Simulation summary

CuPt-ordered InGaP2(11-20), 4.0 Å thick layer by HSE06@PBE → calculated band gap 2.57 eV; vs expt.: bulk Ga0.5In0.5P (CuPt-ordered, R3m): band gap 1.85 eV (298 K, ordered alloy, smallest gap observed)
TaMoCN [R3m, #160], F at the C position, substitution level 1/7 by PBEsol → lattice constant a 3.121 Å, cell length c 15.24 Å, mean dopant–neighbour distance over the 6 closest atoms 2.498 Å, per-atom volume change ΔV/V_0 0.633 %
indium aluminum phosphide (InAlP2) [R3m, #160], (11-20) slab, 8.0 Å thick layer by HSE06 → calculated band gap 2.11 eV; vs expt.: Al0.5In0.5P (alloy, F-43m): smallest direct gap 2.69 eV (film, 5 K)
chalcopyrite CuAlSe2 [I-42d], (110) surface, 3.9 Å film by PBEsol → E_vac − E_VBM 5.86 eV
Mg2Hg2STe3 [Pmm2, #25] by PBEsol → heat of formation -0.53 eV/atom
yttrium lutetium nitride (Y3LuN4) [Pm-3m, #221] by PBE (remark: doubtful: the gap is so narrow that the bands may be inverted) → conduction-band effective mass 0.16 m0
platinum nickel silicide (PtNiSi2), thin (010)-oriented layer, slab thickness of about 12 Å, surface indexed in the ordered cell by PBE → density of states within about 0.2 eV of the Fermi energy 0.489 states/eV per atom
NbW3S2Se6 [P3m1, #156], neutral W vacancy (site 1 of 3), 36-site supercell, all Δμ = 0 relative to the elemental phases by PET-MAD-S 1.6 (machine-learned potential) (remark: doubtful: it includes the strain energy of another functional's geometry) → energy of formation 4.11 eV
hafnium zirconium tin sulfide (HfZrSn2S8) [Pm, #6], isolated sheet, 1L by optB88-vdW (remark: doubtful: it includes the strain energy of another functional's geometry) → heat of formation -1.01 eV/atom
Cr2SeTe [P4mm, #99], isolated sheet, number of layers: 3 by rev-vdW-DF2 (remark: doubtful) → magnetic moment 0.11 μ_B/atom
NbCl4 [C2/m], Te substituting for Cl (site 1 of 3), 1 in 24 by vdW-DF-cx → total magnetization of the cell 1 μB, largest local magnetic moment (spin contribution) 0.339 μB
GeSi5 [P-1, #2], neutral Si vacancy (site 5 of 5), Si-rich environment, 24 atoms per supercell by PBE+rVV10L (remark: doubtful: it includes the strain energy of another functional's geometry) → energy of formation 2.92 eV
InGaAsBi [R3m, #160], neutral Ga vacancy, 28-site supercell, all Δμ = 0 relative to the elemental phases by LDA (remark: doubtful: it includes the strain energy of another functional's geometry) → energy of formation 2.01 eV
Hf2ZrCN [R3m, #160] by PBE (remark: doubtful: the average over energy may be far from the value at the Fermi level itself, and can even change the other way) → density of states within about 0.4 eV of the Fermi energy 0.522 states/eV per atom
tantalum tungsten molybdenum silicide (TaW2MoSi8) [P2/m, #10], neutral Si vacancy (next to 1 Mo, 5 Si, 2 Ta and 2 W), supercell size: 24 atoms by r2SCAN → mean outward relaxation of the nearest neighbours around the defect 0.015 Å, maximum change in position of a host atom 0.087 Å
zinc sulphide (ZnS), thin (10-10)-oriented layer, ≈13 Å thick, S → O substitution at the outermost S sites by PBEsol → E_vac − E_VBM 5.67 eV
Ga2Al3Sb5 [Imm2] by rev-vdW-DF2 → heat of formation -0.18 eV/atom
titanium tantalum silicide (TiTaSi4) [F222, #22] by WC → density of states within about 0.4 eV of the Fermi energy 0.286 states/eV per atom
Zn3O2S(100) [Imm2, #44], 6.9 Å thick layer by PBE+D3(BJ) → E_vac − E_VBM 6.04 eV
β-silicon nitride(0001), 4.4 Å thick layer by HSE06@PBE → calculated direct band gap 2.749 eV; vs expt.: bulk Si3N4 (c (cubic), Fd-3m): band gap 4.8 eV
Na2FBr [R-3m, #166], neutral Na vacancy, 52-site supercell, all Δμ = 0 relative to the elemental phases by PBEsol → energy of formation 3.32 eV
Mo3Se2STe3, isolated sheet by PBEsol → alloy formation energy referenced to the corresponding MoSTe and MoSeTe sheets 2.895 meV/atom
CoNi2Si6 [I4/mmm], (100) surface, 3.8 Å film by PBE → average nearest-neighbor distance 2.276 Å, height difference between the highest and lowest nuclei in the film 2.832 Å, shortest nearest-neighbor distance 2.211 Å
indium aluminum phosphide (In4AlP5) [R3m, #160], (11-20) slab, 8.2 Å thick layer by LAK (remark: doubtful: it includes the strain energy of another functional's geometry) → surface energy γ 0.75 J/m2